Simulation summary

Co2Si6Zr (space group P-3m1, No. 164), -2% (11-20) biaxial strain; PBE; density of electronic states g(E) within roughly 0.2 eV on either side of the Fermi level: 0.318 states/eV per atom; energy relative to the unstrained structure: 10.09 meV per atom; mean in-plane stress σ_∥ (positive = tensile): -5.564 GPa
PbSi6C7 (space group R3m), -0.5% biaxial strain in the (0001) plane; PET-MAD-S 1.6 (machine-learned potential); energy relative to the unstrained structure: 0.808 meV per atom; mean in-plane stress σ_∥ (positive = tensile): -2.360 GPa
Nb3Se8Ta (space group C2/m, No. 12), under an applied pressure of 5 GPa; PBEsol; a-axis length: 12.91 Å; unit cell dimension b: 6.662 Å; c-axis lattice parameter: 5.599 Å; density ρ: 7.525 g/cm3; mean nearest-neighbour (NN) spacing: 2.529 Å; avg. NN distance at the Se site (3 neighbors): 2.534 Å
Sb2Te3, sheet; LDA; calculated E_g (direct): 0.807 eV
GePt2SiTi2 (space group P-4m2, No. 115), +1.5% biaxial (001) strain at constant perpendicular cell length; PBEsol; lowest zone-centre optic mode frequency (negative when imaginary): 109.5 cm⁻¹
N6Sc5Y (space group C2/m, No. 12); PET-MAD-S 1.6 (machine-learned potential); lowest zone-centre optic mode frequency (negative when imaginary): 172.1 cm⁻¹
CdMn2Zn (space group P4/mmm, No. 123); PBE; magnetic moment per atom: 1.61 Bohr magnetons per atom
AgPt (space group P-6m2, No. 187); r2SCAN; mean atomic volume: 16.1 Å³/atom
NaMnSb (space group P4/nmm), -1% uniaxial strain along [110]; PBEsol; calculated band-gap energy: 0.27 eV
InGa3As3Sb (space group Amm2), +1.5% shear strain between [010] and [100]; PBEsol; lowest zone-centre optic mode frequency (negative when imaginary): 43.55 cm⁻¹
Cl9K3Sb2 (space group P321, No. 150); HSE06@PBE; calculated band-gap energy: 3.15 eV
HfO4Zr (space group Pc, No. 7), -1.6% (001) biaxial strain; vdW-DF; calculated band-gap energy: 3.96 eV
O6SnSr2Zr (space group Fm-3m, No. 225); PBEsol; mean atomic volume: 13.7 Å³/atom
zinc-blende AlAs (space group F-43m, No. 216), -2.4% uniaxial deformation along [001]; GFN1-xTB (tight binding); mean atomic volume: 21.6 Å³/atom; vs experiment: unstrained AlAs (F-43m): volume = 22.67 Å³/atom (diffraction)
BGa2N4Y (space group Pm, No. 6); SevenNet-l3i5 (machine-learned potential); lowest zone-centre optic mode frequency (negative when imaginary): -430.8 cm⁻¹
Ga5InN6 (space group Cm, No. 8), -1% (001) biaxial strain; HSE06@PBE; calculated E_g (direct): 2.520 eV
As2CoFe (space group Pmn21, No. 31), -1.2% (001) biaxial strain; PET-OMAD-S (machine-learned potential); energy relative to the unstrained structure: 3.668 meV per atom; mean in-plane stress σ_∥ (positive = tensile): -3.755 GPa
AsCaMn2P (space group I4mm, No. 107); PW91 (remark: doubtful: it includes the strain energy of another functional's geometry); formation energy: -0.65 eV/atom
Cd3PAs (space group Cmme); PET-MAD-S 1.6 (machine-learned potential); lowest zone-centre optic mode frequency (negative when imaginary): -59.54 cm⁻¹
SnSi5 (space group P21/m), +2% biaxial strain in the (001) plane; PBEsol (remark: doubtful: the gap is so narrow that the bands may be inverted); electron effective mass: 0.31 m_0
Hf2KO6Sc (space group Amm2, No. 38); PW91; orientationally averaged effective hole mass (harmonic average): 1.786 m_0
Cr (space group Im-3m, No. 229); RPBE; density of electronic states g(E) within roughly 0.2 eV on either side of the Fermi level: 0.719 states/eV per atom; average Fermi velocity: 5.163 10⁵ m/s
ReSe4Ti (space group P-6m2, No. 187); LDA; density of electronic states g(E) within roughly 0.2 eV on either side of the Fermi level: 0.753 states/eV per atom; largest single-site spin moment (m_max): 0.000 μ_B
AlAu2GaS4 (space group I-4, No. 82), under an applied pressure of 3 GPa; PBE; mean atomic volume: 20.7 Å³/atom
Ge2NiPdPt2Si2 (space group Pm, No. 6), +6.75% [100]/[001] shear strain; PBEsol; density of electronic states g(E) within roughly 0.2 eV on either side of the Fermi level: 0.297 states/eV per atom; energy relative to the unstrained structure: 21.29 meV per atom; shear stress component: 6.784 GPa
ZrHf5N6 (space group C2/m); SevenNet-0 (machine-learned potential); lowest zone-centre optic mode frequency (negative when imaginary): 80.58 cm⁻¹
LiNaNbO6Ta (space group R3, No. 146); HSE06@PBE; calculated band-gap energy: 5.09 eV
BN (space group Fmm2, No. 42), +4.5% biaxial (010) strain at constant perpendicular cell length; LDA; calculated E_g (direct): 4.098 eV; vs experiment: BN (hexagonal (layered), P63/mmc): smallest direct gap = 6.42 eV (film, 300 K, photocurrent excitation spectroscopy)
rock-salt FK, under an applied pressure of 12 GPa; r2SCAN; electron effective mass: 0.52 m_0
B3P2Sb (space group P3m1, No. 156); PET-OMat-S (machine-learned potential); formation energy: 0.00 eV/atom
B4MoW (space group P-6m2, No. 187); SCAN; density of electronic states g(E) within roughly 0.4 eV on either side of the Fermi level: 0.268 states/eV per atom
AlInSb2 (space group R3m, No. 160); PBEsol; lowest zone-centre optic mode frequency (negative when imaginary): 38.41 cm⁻¹